First-principles data

Ta2WTiC4, thin (100)-oriented layer, about 9 Å thick, with Zr for the outermost Ti / PBEsol / density of states within about 0.2 eV of the Fermi level 0.425 states/eV per atom
Ag2MnCr2S6 (space group C2/m), (110)-oriented surface, 10.1 Å film / PBEsol+DMFT / largest lasting moment of a d shell in the paramagnet 3.294 μB / largest instantaneous moment of a d shell 3.502 μB
BaAu2BiSb (space group P4/nmm), (100)-oriented surface, 4.9 Å film / r2SCAN (remark: doubtful) / work function 3.3 eV
TiPt2Zn2 (space group C2/m), (001)-oriented surface, 13.3 Å film / r2SCAN+SOC (remark: doubtful: it includes the strain energy of another functional's geometry) / surface energy 1.4 J/m²
TiBiAl2O6 (space group R3), neutral Ti vacancy, 40-atom cell, from the pure elements / MACE-MPA-0 (machine-learned potential) / defect formation energy 1.7 eV
SrMgCu2 (space group P63/mmc), neutral C at an interstitial site, 32-atom cell, from the pure elements / PBEsol / defect formation energy 1.7 eV
inverse Heusler Fe2CoSi (space group F-43m), (110)-oriented surface, 7.8 Å film / HISS / largest spin moment on one atom 3.215 μB
Ba3Ti2PbO9 (space group P-3m1), neutral Ba vacancy (site 2 of 2), 30-atom cell, from the pure elements / r2SCAN+rVV10 / defect formation energy 10.2 eV
YAlC (space group Cmcm) / r2SCAN / density of states within about 0.2 eV of the Fermi level 0.122 states/eV per atom
WSSe (space group Pnma), nanosheet, 1 layer / r2SCAN+D3(BJ) / cleavage energy 0.4 J/m²
rhombohedral barium titanate (space group R3m), Cd at the Ti position, 1 in 7 / rMS-RPBEl (remark: doubtful: it includes the strain energy of another functional's geometry) / substitution energy 9.4 eV
Be2ZnTe3 (space group Cc), Ag at the Zn position, 1 in 6 / HSE06 / calculated widest gap near the Fermi level 2.616 eV / calculated gap between filled and empty levels 0.000 eV
Sc3Sb2S (space group P-3m1), (10-10)-oriented surface, 13.6 Å film / r2SCAN / surface energy 1.3 J/m²
barium orthosilicate (space group P21/m) / PBEsol / volume 17 Å³ per atom [measured: Ba2SiO4 (Pnma): volume 15.84 Å³/atom (diffraction)]
Ru2Si (space group Pnma), Ag at the Si position, 1 in 8 / LDA (remark: doubtful: it includes the strain energy of another functional's geometry) / substitution energy 4.2 eV
Ti3Pd2 (space group P4/mmm), (110)-oriented surface, 6.0 Å film / r2SCAN / net moment 0.5 μB per atom